Formula  Symmetry  experimental value  Functional  Volume per atom [A^3/atom]
Fr2TlScCl6  Fm-3m  -  HSEsol  33
LiSrBi  P63/mmc  -  DFT (PBE)  30
ThHfO4  I4_1/amd  -  r2SCAN+rVV10  13
Ta2RhIrSn2  Pmma  -  DFT (r2SCAN)  17
La2O2Te  P-3m1  La2O2Te (I4/mmm): volume 22.26 Å³/atom (diffraction)  r2SCAN+rVV10  22
LiZnAs  P63mc  -  DFT (r2SCAN)  17
Eu2PO3N  Cmc2_1  -  r2SCAN+rVV10  14
Cs2CeAt6  C2/m  -  r2SCAN+rVV10  49
Tl2TiS3  P2_1/m  -  r2SCAN+rVV10  23
Ag3Zn4Fe3S10  Pmm2  -  DFT (r2SCAN)  20
AgBi3Te2S3  P3m1  -  DFT (PBE)  29
Cr2VS4  C2/m  -  DFT (r2SCAN)  17
RbGeBr3  Ama2  RbGeBr3 (Pna21): volume 34.80 Å³/atom (diffraction)  r2SCAN+rVV10  35
CuMnS2  Pna21  -  DFT (PBE)  19
CuFeCl4  P-42c  -  r2SCAN+U  25
NdCu2Ge2  I4/mmm  -  DFT (PBEsol)  17